Formula	Space group	System	Method	Remark	Result	experimental value
La2InH2	I4/mmm	-	r²SCAN+rVV10	-	elongation of the equilibrium crystal shape 1; flatness of the minimum-surface-energy crystal shape 1.11; area-weighted mean surface energy from the Wulff construction 1.09 J/m2; formation energy at a particle size of 5 nm -0.553 eV/atom; equilibrium morphology sphericity 0.94; {001} Wulff area fraction 0.0 %	-
Bi2 Ga3 La3 O12	Ia-3d, no. 230	-	DFT-r2SCAN	-	formation energy from the elements -2.5 eV/atom	-
Ag2ZnSiS4	Pc	(010) surface	DFT-r2SCAN	-	E_vac − E_VBM 6.1 eV	-
1T-chromium ditelluride	-	scheme: MBD-FI, parts: layers	HSE06+TS (on r²SCAN+rVV10's structures)	-	interlayer binding energy at the HSE06+TS level 29.3 meV Å⁻²	-
C8 Ta1 Ti7	Fm-3m, no. 225	-	DFT-r2SCAN	-	theoretical band gap 0.0 eV	-
Bi5 La3 O12	I-43m, no. 217	-	r²SCAN+U	-	incompressibility 55 GPa	-
Hf	Cm	-	DFT-r2SCAN	-	density ρ 13.22 g/cm^3; energy of cohesion 6.33 eV/atom; D(EF) 0.716 per eV per atom	Hf (P63/mmc): density = 13.29 g/cm³, cohesive energy = 619.2 kJ/mol (enthalpy of atomisation)
Ca2OS	R-3m	-	HSEsol	-	average volume per atom 18 Å³ per atom	-
(1 1 -1)-oriented Al2 Be2 Mn1 Ni1 O8 surface	P21/c, no. 14	-	r²SCAN+U	-	E_surf 1.7 J/m2	-
Al1 C2 Ga1 Ti2 V2	P-6m2, no. 187	-	DFT-r2SCAN	-	average volume per atom 13 Å³ per atom	-
monocalcium aluminate-II	-	non-spin-polarized	DFT-r2SCAN	-	average volume per atom 12 Å³ per atom	CaAl2O4 (P21/c): volume = 12.76 Å³/atom (diffraction)
defect chalcopyrite CdAl2S4	I-4	-	DFT-r2SCAN	-	average volume per atom 23 Å³ per atom	volume = 22.82 Å³/atom (diffraction)
(1 2 1)-oriented Ba3 Mg4 Si4 surface	Immm, no. 71	-	DFT-r2SCAN	-	E_vac − EF 3.2 eV	-
Rh2Mo3O12	C2/c	-	r²SCAN+U	-	average volume per atom 17 Å³ per atom	-
(0 1 0)-oriented Ac2 Mg1 S6 Ti1 surface	P21/c, no. 14	-	r²SCAN+rVV10	-	E_vac − E_VBM 6.3 eV	-
Ca1 Lu1 Tl2	P4/mmm, no. 123	-	DFT-r2SCAN	-	average volume per atom 27 Å³ per atom	-
BiNb2S4	Pmc21	(100) surface	r²SCAN+rVV10	-	E_vac − EF 4.3 eV	-
N4 O4 Zr5	F-43m, no. 216	-	DD-r²SCANH with spin-orbit coupling	-	DD-r2SCANH minimum direct gap minus fundamental gap 0.25 eV	-
As4 Be2 Ge1 Si1	I-4, no. 82	-	DFT-r2SCAN	-	incompressibility 80 GPa	-
Ba1 P3 Ru4	P4/mmm, no. 123	-	a learned potential, on slabs that it relaxed and DFT didn't	-	area-weighted surface energy of the Wulff shape (MLIP-relaxed slabs, no DFT relaxation) 1.56 J/m2; area fraction of the dominant facet family in the Wulff shape (MLIP-relaxed slabs, no DFT relaxation) 30 %; flatness of the Wulff polyhedron based on surface slabs relaxed only with a machine-learned force field 1.54; Wulff shape elongation (MLIP-relaxed slabs, no DFT relaxation) 1; ECS sphericity from MLFF-relaxed slabs without DFT relaxation 0.93	-
Au1 O2 Y1	R-3m, no. 166	-	derived from a search for surface states (r²SCAN)	-	semi-local surface gap normalised to the bulk value, Eg,surf/Eg,bulk 99 %	-
Hf2 Rb1 S6 Sb1	C2/m, no. 12	-	DFT-r2SCAN	-	average volume per atom 30 Å³ per atom	-
Pd1 Sc2 Te2	I4/mmm, no. 139	-	r²SCAN+rVV10	-	average volume per atom 24 Å³ per atom	-
As31 Eu1 In31 S1	R3m, no. 160	-	r²SCAN+rVV10	-	formation energy from the elements -0.4 eV/atom	-
tungsten trioxide	P-421m, no. 113	-	r²SCAN+U	-	formation energy from the elements -2.2 eV/atom	WO3 (P21/c): formation enthalpy = -842.5 kJ/mol, or -2.183 eV/atom (298 K, Kubaschewski thermochemical tables)
(1 1 2)-oriented Al1 Ga1 Se3 surface	Cm, no. 8	-	DFT-r2SCAN	may be polar	E_surf 0.5 J/m2	-
MgZn3Pt2O8	Cmm2	-	DFT-r2SCAN	-	incompressibility 167 GPa	-
Mg3 Ni1 O12 Ti4	R-3, no. 148	-	DFT-r2SCAN	-	average volume per atom 10 Å³ per atom	-
Mg2Au3TaO6	C2/m	-	DFT-r2SCAN	-	modulus of elasticity in shear 50 GPa; Young's modulus 133 GPa	-
La2 N9 Ti2 Zr4	C2/m, no. 12	-	DFT-PBEsol	-	incompressibility 195 GPa	-
(0 1 0)-oriented silver zinc tin sulfide surface	Pm, no. 6	-	r²SCAN+rVV10	-	E_surf 0.5 J/m2	-
Ni5Zn6Ga2	I-43m	-	DFT-r2SCAN	-	modulus of elasticity in shear 52 GPa; Young's modulus 140 GPa	-